Computed values

[HSEsol] BaGe2S5 in P31m, trigonal: volume = 23.9 Å³/atom [measured: BaGe2S5 (Fd-3m): volume = 25.84 Å³/atom (diffraction)]
[r2SCAN+rVV10] TlHg2SbTe4 in R-3m: formation energy = -0.15 eV/atom
[r2SCAN+U] MnGeF8 in Imm2, orthorhombic: formation energy = -2.47 eV/atom
[DFT-r2SCAN] MnFe4B2P in I4/mcm: magnetic moment = 1.40 μB/atom [measured: MnFe4B2P (alloy, tetragonal Cr5B3 type, I4/mcm): saturation moment per atom = 0.9387 μB (5 K, SQUID magnetometry)]
[r2SCAN+rVV10] Rb2PtCl4F2 in I4/mmm: formation energy = -1.80 eV/atom
[DFT-r2SCAN] Li6O(CO3)2 in Immm, orthorhombic: magnetic moment = 0.00 μB/atom
[DFT-r2SCAN] SrZn2Al2 in I4/mmm, tetragonal: volume = 20.3 Å³/atom
[DFT-r2SCAN] CaBe2(BO3)2 in Fddd, orthorhombic: formation energy = -2.87 eV/atom
[DFT-r2SCAN] KIrB in P63/mmc, hexagonal: density = 7.02 g/cm³, cohesive energy = 4.82 eV/atom, states at Fermi level = 0.19 per eV per atom
[DFT-r2SCAN] ZrMoSb in Pnma, orthorhombic: energy given off on taking up F2 = 9.44 eV per molecule, mass that the first step takes up as F2 = 10.9 %
[DFT-r2SCAN] Ba4CaGaBi2 in I4/mcm, tetragonal, nonmagnetic calculation: formation energy = -0.88 eV/atom
[DFT-r2SCAN] Na3PrO3 in P63/mmc: volume = 16.7 Å³/atom